Computed values

double perovskite barium manganese tungstate was studied in MS2 (remark: not the ground state), where its maximum local spin moment equals 4.471 μB. As measured, it has an ordered moment of 4.5 μB (cubic double perovskite, for Mn, 2 K, neutron powder diffraction). triclinic cesium barium oxide (Cs2BaO2) (P-1) was studied in SCAN+rVV10 (remark: doubtful: it includes the strain energy of another functional's geometry), where its E_form equals -1.81 eV/atom. Within DFT (PBEsol), hexagonal La-Li-Al compound LaLi3Al2 (P6/mmm) is found to have a volume of 20.5 Å3/atom. Within hybrid DFT (HSE06), triclinic Au4B4TeSSe6 (P1) is found to have a calculated min. direct gap of 1.774 eV. tetragonal Mo-Cr compound MoCr7 (I4/mmm) (at 6 GPa) was studied in MACE-MPA-0 (machine-learned potential), where its volume equals 12.1 Å3/atom. cubic selenium (Pm-3m) (at 1.5 GPa) was studied in DFT (LDA), where its density of states N(E) averaged over approximately EF ± 0.2 eV equals 0.487 states/eV per atom and its mean carrier speed at the Fermi energy equals 16.33 10⁵ m/s. Within DFT (PBEsol), monoclinic lanthanum yttrium copper oxide (La2YCu3O6) (C2/m) is found to have a volume of 16.8 Å3/atom. Within PET-OMat-S (machine-learned potential), monoclinic Ag-Au-Sn compound Ag2AuSn4 (C2/m) (remark: without LO-TO splitting) is found to have a highest-frequency Γ mode without LO–TO splitting of 151 cm-1. Within DFT (r2SCAN), monoclinic Ru-Mo-Al-Co compound Ru2MoAl7Co (Cm) is found to have a volume of 14.0 Å3/atom. Within MACE-MPA-0 (machine-learned potential), trigonal Co-Rh-Ni compound Co3RhNi2 (P3m1) (remark: without LO-TO splitting) is found to have a highest-frequency Γ mode without LO–TO splitting of 253 cm-1. Fe10Ga5Si (Immm) was studied in DFT (LDA), where its density of states N(E) averaged over approximately EF ± 0.4 eV equals 1.066 states/eV per atom, its spin polarisation near the Fermi level equals -39.69 % and its maximum local spin moment equals 2.427 μB. Within HSE06+D3(BJ), C6H8N2O2 (P21/c) (at 4 GPa) is found to have a calculated energy band gap of 2.99 eV.